According to vdW-DF-cx, zinc indium selenide [R3m] has a lowest optical phonon at the zone centre (negative if imaginary) of 18.09 cm⁻¹.
According to HSE, MgHg4STe4 [I-4m2] has a calculated smallest direct gap of 0.500 eV and a hole mass (harmonic mean over directions) of 0.122 m_e.
According to GGA-PBEsol, SnSi2 [I-4m2] (remark: without LO-TO splitting) has a top optical phonon of 433 cm-1.
At the HSE level, Zr4PtNi [P4/mmm] shows a calculated band gap of 0.0 eV.
According to DD-RSH-CAM, Cd2HfO4 [C2/m] has a calculated smallest direct gap of 4.334 eV.
According to rigid-ion Morse (force field), Mg3NiO4 [Pm-3m] (uniaxial strain ε = -3% along [110]) has a highest zone-centre vibration of the computed cell of 719.9 cm⁻¹, an energy relative to the unstrained cell of 7.490 meV/atom and a uniaxial stress, positive in tension of -8.633 GPa.
According to r²SCAN, Zn2Ga3AlO8 [R-3m] (+3% isotropic strain within the (0001) plane) has a mean in-plane stress, positive in tension of 11.31 GPa.
At the r²SCAN level, RuAuZn2 [P4/mmm] shows a volume of 14 Å³/atom.
Experiment gives Ag3In (Pm-3m) a volume of 17.79 Å³/atom (diffraction). According to SevenNet-0 (machine-learned potential), alpha′-Ag3In [Pm-3m] has a volume of 19 Å³/atom.
At the LDA level, TiVC2 [P63/mmc] (remark: doubtful: it includes the strain energy of another functional's geometry) shows an energy of formation of -0.7 eV/atom.
According to WC, CsGaC2S6 [R-3] (remark: doubtful) has a mean electron mass of 0.57 m_e.
According to PET-OMat-S (machine-learned potential), VMnGa [I4mm] (uniaxial strain ε = -0.75% along [001]) has an energy relative to the unstrained cell of 0.318 meV/atom and a uniaxial stress, positive in tension of -1.019 GPa.